Calculations on cubic Ba₃Ir₄Ga₄ [No. 217] with DFT-r2SCAN yield a V/N of 22 Å3/atom.

With DFT-r2SCAN, we obtain for tetragonal Li₂CdGeS₄ [No. 82] a V/N of 21 Å3/atom. As measured, Li2CdGeS4 (Pmn21) has a volume of 21.10 Å³/atom (296 K, diffraction).